Simulation summary

## orthorhombic Zr8Ge8Sb2AsTe5 (Cmm2, no. 35)
r2SCAN meta-GGA results
mean atomic volume: 21.3 Å3/atom

## NaY6Zr2N9 (P-6m2)
r2SCAN meta-GGA results
mean atomic volume: 14.1 Å3/atom

## Cs18Br19 (P2/m)
r²SCAN+rVV10 results
mean atomic volume: 39.0 Å3/atom

## orthorhombic BaLaPd2As2O2 (Pmma, no. 51)
r2SCAN meta-GGA results
mean atomic volume: 20.9 Å3/atom

## rhombohedral Cs7Sc15S18 (R-3, no. 148)
r²SCAN+rVV10 results
mean atomic volume: 32.2 Å3/atom

## cubic ordered Cs0.125K0.875Si (Pa-3, no. 205)
r²SCAN+rVV10 results
mean atomic volume: 33.4 Å3/atom

## tetragonal SrThCu2Ge2N2 (P4mm, no. 99)
GGA-PBEsol results
mean atomic volume: 15.9 Å3/atom

## quaternary Heusler MnCoRhSn (F-43m, no. 216)
r2SCAN meta-GGA results
mean atomic volume: 14.4 Å3/atom

## monoclinic Na4Nb2S11 (C2, no. 5)
r2SCAN meta-GGA results
mean atomic volume: 27.1 Å3/atom

## trigonal BiGeTe2 (P-3m1, no. 164)
r²SCAN+rVV10 results
mean atomic volume: 33.1 Å3/atom

## orthorhombic Ba3CaMgSi2N6 (Fdd2, no. 43)
r2SCAN meta-GGA results
mean atomic volume: 16.7 Å3/atom

## orthorhombic PbPt35S36 (Pmm2, no. 25)
r²SCANh results
mean atomic volume: 18.8 Å3/atom

## hexagonal Zr2WC3 (P63/mmc, no. 194)
r2SCAN meta-GGA results
mean atomic volume: 11.9 Å3/atom

## orthorhombic Y2Ni2In (Cmmm, no. 65)
GGA-PBEsol results
mean atomic volume: 19.7 Å3/atom

## tetragonal Cu7S (P4/nmm, no. 129)
r²SCAN+rVV10 results
mean atomic volume: 12.7 Å3/atom

## LiZn4AlSi6S6 (Cmc21)
GGA-PBEsol results
mean atomic volume: 19.6 Å3/atom

## tetragonal BaLa3Sb2 (P4/nmm, no. 129)
r²SCAN+rVV10 results
mean atomic volume: 35.0 Å3/atom

## rhombohedral BaSnS2 (R-3, no. 148)
HSE06 hybrid DFT results
mean atomic volume: 32.5 Å3/atom
experimental value: BaSnS2 (P21/c): volume 28.57 Å³/atom (diffraction)

## monoclinic RbKBa4O5 (P2/m, no. 10)
r²SCAN+rVV10 results
mean atomic volume: 21.9 Å3/atom

## orthorhombic sodium metasilicate (Cmc21, no. 36)
r2SCAN meta-GGA results
mean atomic volume: 12.7 Å3/atom
experimental value: volume 12.58 Å³/atom (diffraction)

## orthorhombic LiZn2InSe4 (Pmn21, no. 31)
HSE06 hybrid DFT results
mean atomic volume: 24.6 Å3/atom

## trigonal ordered In0.0625Ga0.9375As (P3m1, no. 156)
r2SCAN meta-GGA results
mean atomic volume: 23.1 Å3/atom

## triclinic K3Y3AgMg4GaSe3S9 (P1, no. 1)
r2SCAN meta-GGA results
mean atomic volume: 25.1 Å3/atom

## triclinic BiTcO5 (P-1, no. 2)
rev-vdW-DF2 results
mean atomic volume: 16.3 Å3/atom

## cubic B8SbAs7 (F-43m, no. 216)
r2SCAN meta-GGA results
mean atomic volume: 14.2 Å3/atom

## tetragonal Pt8Sb (I4/mmm, no. 139)
r2SCAN meta-GGA results
mean atomic volume: 15.8 Å3/atom

## monoclinic Mo5TcGe6Si6 (P2/c, no. 13)
r2SCAN meta-GGA results
mean atomic volume: 14.1 Å3/atom

## Li2MgZrO4 (Imm2)
r2SCAN meta-GGA results
mean atomic volume: 10.0 Å3/atom

## monoclinic RbTl3Cr2V2Cl12 (Pm, no. 6)
r2SCAN meta-GGA results
mean atomic volume: 25.8 Å3/atom

## triclinic InMo3O6 (P1, no. 1)
r2SCAN meta-GGA results
mean atomic volume: 15.3 Å3/atom

## CaScSb (P4/nmm)
GGA-PBEsol results
mean atomic volume: 26.4 Å3/atom

## trigonal Ba2Sr6YbS9 (P-31m, no. 162)
r²SCANh results
mean atomic volume: 28.2 Å3/atom